First-principles data

| formula | space group | system | functional | remark | ω$_{max}$(Γ) [cm⁻¹] | experimental value |
|---|---|---|---|---|---|---|
| Hf2CN | P-3m1 | - | r²SCAN | without LO-TO splitting | 720 | - |
| SiO2 | P6222 | -0.5% uniaxial strain along [0001] | vdW-DF2 | without LO-TO splitting | 1124 | unstrained SiO2 (P42/mnm): highest zone-centre phonon 966.2 cm⁻¹ (Raman) |
| ordered Ga$_{0.5}$Al$_{0.5}$Sb | P$\bar{4}$m2 | +3% uniaxial strain along [110] | GGA-PBE | without LO-TO splitting | 309 | - |
| B2 ScRu | Pm$\bar{3}$m | at 16 GPa | MACE-MPA-0 (machine-learned potential) | without LO-TO splitting | 199 | - |
| Fe$_{5}$Co$_{3}$Ni$_{2}$ | Cmmm | - | SevenNet-l3i5 (machine-learned potential) | without LO-TO splitting | 269 | - |
| Y$_{2}$ScInN$_{4}$ | I4/mmm | - | GGA-PBE | without LO-TO splitting | 501 | - |
| NiPS3 | C2/m | -0.75% biaxial strain in the (001) plane | rVV10 | without LO-TO splitting | 538 | unstrained NiPS3 (monoclinic layered, C2/m): highest zone-centre phonon 588.4 cm⁻¹ (single crystal, 300 K, Raman) |
| CsCl-type AlRu | - | - | GGA-PBE | without LO-TO splitting | 311 | - |